{"formula": "TiTaCo6", "sg": "P4/mmm, #123", "case": "[100] axis strained uniaxially by +2.4%", "xc": "SCAN", "calculated energy gap [eV]": 0.00}
{"formula": "In4PAsSb2", "sg": "Aem2, #39", "xc": "SevenNet-0 (machine-learned potential)", "arithmetic mean of the Voigt and Reuss shear moduli [GPa]": 13.16, "Hill Young's modulus EH [GPa]": 35.63, "max. Γ phonon freq. (computed cell) [1/cm]": 275.9, "relative energy E_rel (reference: I-4 ordering) [meV/atom]": 0.115}
{"formula": "LiBiI4", "sg": "Imma, #74", "case": "-1% equibiaxial strain in (001)", "xc": "r2SCAN meta-GGA", "average electron effective mass [m_e]": 0.38}
{"formula": "Ti8C5", "sg": "R-3m, #166", "case": "+3% equibiaxial strain in (0001)", "xc": "r2SCAN meta-GGA", "volume per atom [A^3/atom]": 12.9}
{"formula": "sodium manganese dioxide", "sg": "P-1, #2", "xc": "DFT-LDA", "maximum atom-resolved spin moment [Bohr magnetons]": 3.725, "measured": "ordered moment 2.92 μB (for Mn, neutron powder diffraction)"}
{"formula": "Hf2TiVO8", "sg": "Cm", "case": "+2% biaxial strain in the (100) plane", "xc": "SevenNet-0 (machine-learned potential)", "volume per atom [A^3/atom]": 13.7}
{"formula": "MgZn5O6", "sg": "Cm, #8", "case": "-0.8% equibiaxial strain in (001)", "xc": "DFT (PBE)", "longest O bond length in the first coordination shell [Å]": 2.014, "lattice strain Δd/d0 of the (001) planes [%]": 0.885}
{"formula": "Cu2NiSe3", "sg": "P-6m2, #187", "xc": "r2SCAN meta-GGA", "density of electronic states g(E) within roughly 0.4 eV on either side of the Fermi level [states/eV per atom]": 0.580, "spin polarisation of the electronic states near the Fermi level [%]": -40.35, "maximum atom-resolved spin moment [Bohr magnetons]": 0.849}
{"formula": "ZrNbCN", "sg": "R3m, #160", "xc": "DFT (PBE)", "E_form [eV/atom]": -1.13}
{"formula": "orthorhombic indium monosulfide", "xc": "DFT (PBEsol)", "volume per atom [A^3/atom]": 22.9, "measured": "volume 23.29 Å³/atom (diffraction)"}
{"formula": "2H-aluminum nitride", "case": "-1% equibiaxial strain in (10-10)", "xc": "DFT (PBE)", "cell length c [Å]": 4.966, "D_calc [g/cc]": 3.246, "nearest-neighbor distance averaged over all atoms [Å]": 1.892, "shortest Al–neighbor distance in the first coordination shell [Å]": 1.892, "longest Al bond length in the first coordination shell [Å]": 1.903, "lattice strain Δd/d0 of the (10-10) planes [%]": 0.614, "measured": "unstrained AlN (P63mc): density 3.25 g/cm³ (ceramic); unstrained AlN (hexagonal, P63mc): a = 3.11, c = 4.979 Å"}
{"formula": "LaAgPb5", "sg": "P4/mmm, #123", "xc": "r2SCAN meta-GGA", "calculated energy gap [eV]": 0.00}
{"formula": "chalcopyrite silver indium selenide", "sg": "I-42d, #122", "xc": "r2SCAN meta-GGA", "melting point [K]": 1022, "measured": "melting point 780 °C"}
{"formula": "K2MgSnF6", "sg": "Fm-3m, #225", "case": "pressurized to 5 GPa", "xc": "B3LYP", "calculated lowest direct bandgap [eV]": 5.754}
{"formula": "PdCoNi2", "sg": "P-6m2, #187", "xc": "DFT (PBEsol)", "E_form [eV/atom]": 0.07}
{"formula": "IrCo2Ni", "sg": "Pmmm, #47", "case": "+3.6% shear deformation between [010] and [001]", "xc": "DFT (PBEsol)", "remark": "not the ground state", "net magnetic moment μ [μB per atom]": 1.01}
{"formula": "Fe4Co3Ni", "sg": "Pmm2", "case": "+2% biaxial strain in the (010) plane, other dimensions held", "xc": "DFT (PBEsol)", "density of electronic states g(E) within roughly 0.2 eV on either side of the Fermi level [states/eV per atom]": 1.063, "spin polarisation of the electronic states near the Fermi level [%]": -65.00, "maximum atom-resolved spin moment [Bohr magnetons]": 2.589, "mean in-plane normal stress in the tension-positive convention [GPa]": 9.143}
{"formula": "GaAlP2", "sg": "R3m, #160", "case": "fixed InAlP2 cell", "xc": "DFT (PBEsol)", "nearest-neighbor distance averaged over all atoms [Å]": 2.455, "Ga-site bond length averaged over the 4 nearest neighbours [Å]": 2.457}
{"formula": "MgZn3S2Se2", "sg": "P3m1, #156", "xc": "PET-OMAD-S (machine-learned potential)", "volume per atom [A^3/atom]": 21.6}
{"formula": "CaPbZr2O6", "sg": "Pmm2, #25", "xc": "r2SCAN meta-GGA", "volume per atom [A^3/atom]": 14.4}
{"formula": "Na3WN3", "sg": "Cc, #9", "case": "biaxially strained by +1.5% in the (010) plane, cell otherwise fixed", "xc": "DFT (PBE)", "ΔE vs. the undeformed cell [meV/atom]": 2.360, "mean in-plane normal stress in the tension-positive convention [GPa]": 1.677}
{"formula": "LaLuSi2O7", "sg": "C2", "case": "+2.25% shear strain between [100] and [010]", "xc": "DFT (PBEsol)", "calculated lowest direct bandgap [eV]": 4.645}
{"formula": "HfWO4", "sg": "Cmmm, #65", "case": "[001] axis strained uniaxially by -3%", "xc": "DFT (PBEsol)", "density of electronic states g(E) within roughly 0.2 eV on either side of the Fermi level [states/eV per atom]": 0.651}
{"formula": "Y3AlO6", "sg": "R-3", "xc": "r2SCAN meta-GGA", "E_form [eV/atom]": -3.62}
{"formula": "silica", "sg": "P213, #198", "case": "[110] axis strained uniaxially by +2.4%", "xc": "HSE06@PBE", "calculated energy gap [eV]": 7.37, "measured": "unstrained SiO2 (phase not stated): band gap 9.0 eV (300 K)"}
{"formula": "TiZr2S4Se2", "case": "2D sheet", "xc": "HSE06 hybrid DFT", "E_vac − E_CBM [eV]": 5.14}
{"formula": "alpha-silicon nitride", "case": "+2.4% uniaxial deformation along [0001], cell otherwise fixed", "xc": "DFT (PBE)", "average electron effective mass [m_e]": 0.41, "measured": "Si3N4 (amorphous): electron mass 0.5 m_e (film, approximate value)"}
{"formula": "B4AlSbAs4", "sg": "Cm, #8", "case": "+3% shear deformation between [010] and [001]", "xc": "WC", "remark": "doubtful", "average electron effective mass [m_e]": 0.41}
{"formula": "rock-salt lithium bromide", "sg": "Fm-3m, #225", "xc": "DFT (PBE)", "volume per atom [A^3/atom]": 20.9, "measured": "volume 20.81 Å³/atom (diffraction)"}
{"formula": "Nb2WCN2", "sg": "P3m1, #156", "case": "[0001] axis strained uniaxially by +1.6%", "xc": "DFT (PBE)", "average strain perpendicular to the loading direction [%]": -0.278}
{"formula": "hexagonal zinc telluride", "sg": "P63mc, #186", "case": "pressurized to 4 GPa", "xc": "revPBE", "calculated lowest direct bandgap [eV]": 1.756, "measured": "ZnTe (P63mc): band gap 2.3 eV (nanostructure, micro-photoluminescence of single nanowires at room temperature)"}
{"formula": "Li2TaNbSe6", "sg": "R3, #146", "xc": "SevenNet-0 (machine-learned potential)", "softest optical mode frequency at q = 0 (negative if unstable) [1/cm]": 50.00}